Simulation summary

compound & symmetry & system & theory & remark & result & experiment \\
\hline
AlGa$_2$PAs$_2$(11$\bar{2}$0) surface & P3m1, No. 156 & 4.0 Å thick layer & PBE+D3(BJ) & - & ionization potential (IP) 5.41 eV & - \\
Si$_3$As$_4$ & P$\bar{4}$3m, No. 215 & neutral $\mathrm{H_{i}}$, cell size N$_{atoms}$ = 28 & DFT-LDA & - & max. displacement of host atoms 0.435 Å & - \\
Pd2SiGe & Pmc21 & - & DFT (PBEsol) & - & atomic volume 15.2 Å3/atom & - \\
Hf$_4$CN(010) surface & Cmmm, No. 65 & 11.4 Å thick layer & DFT-LDA & - & vacuum work function 3.00 eV & - \\
Al4TeSeS2 & - & sheet & DFT (PBEsol) & doubtful & ionization potential (IP) 5.30 eV & - \\
CdPbSSe(11$\bar{2}$0) surface & R3m, No. 160 & 6.0 Å thick layer & DFT-LDA & - & E$_{vac}$ − E$_{CBM}$ 3.89 eV & - \\
ReMoS$_2$Se$_2$ & P1, No. 1 & - & DFT-LDA & - & near-Fermi-level density of states (DOS, window half-width ≈ 0.4 eV) 0.403 states/eV per atom & - \\
ZrTi3O8 & Cmmm & - & MACE-MPA-0+D3(BJ) (machine-learned potential) & - & formation energy from the elements -3.27 eV/atom & - \\
ZrHf & P$\bar{6}$m2, No. 187 & - & WC & - & near-Fermi-level density of states (DOS, window half-width ≈ 0.2 eV) 0.911 states/eV per atom; ⟨v$_F$⟩ 3.034 10⁵ m/s & - \\
rock-salt tin telluride & Fm$\bar{3}$m, No. 225 & neutral $\mathrm{v_{Te}}$, 32-site supercell, μ_Sn at the Sn-rich limit & r2SCAN meta-GGA & - & defect formation enthalpy ΔH$_f$ 1.37 eV & - \\
wurtzite aluminum nitride & P6$_3$mc, No. 186 & $\mathrm{Ge_{Al}}$, biaxial ε$_∥$ = -0.5% on (0001), doping level 1/18 & DFT (PBEsol) & - & unit-cell edge length a 3.098 Å; cell length c 5.053 Å; average distance from the impurity site to the 4 nearest atoms 1.996 Å; change in cell volume per atom 1.101 % & - \\
β-InSe & P63/mmc & sheet, 3 layers & PBE+D3(BJ) & - & cleaving energy 0.29 J/m2 & - \\
Sn$_3$Ge$_2$Si & P3m1, No. 156 & - & SevenNet-l3i5 (machine-learned potential) & - & atomic volume 28.8 Å3/atom & - \\
Hf$_3$CN$_2$ & I4/mmm, No. 139 & neutral $\mathrm{O_{i}}$, cell size N$_{atoms}$ = 30 & r2SCAN meta-GGA & - & max. displacement of host atoms 0.287 Å & - \\
CaCN2 & R-3m & neutral N-on-C antisite, 32-atom cell & DFT (PBE) & doubtful & total spin moment per cell 0.999 μ_B & - \\
ZnMgO$_2$ & P3m1, No. 156 & - & PBE0@PBE & - & calculated lowest direct bandgap 4.213 eV & ZnMgO2 (alloy, P63mc): band gap = 4.5 eV (film) \\